{"compound": "Ag3Sn", "space_group": "P-6m2", "system": "at 2.5 GPa", "experiment": "Ag3Sn (Pmmn) at ambient pressure: volume = 18.49 Å³/atom (diffraction)", "method": "r²SCAN", "average volume per atom [A^3/atom]": 19.0}
{"compound": "Sr2BiTaO6", "space_group": "R-3", "system": "(0001) plane strained biaxially by +2%", "method": "GGA-PBEsol", "average volume per atom [A^3/atom]": 15.1}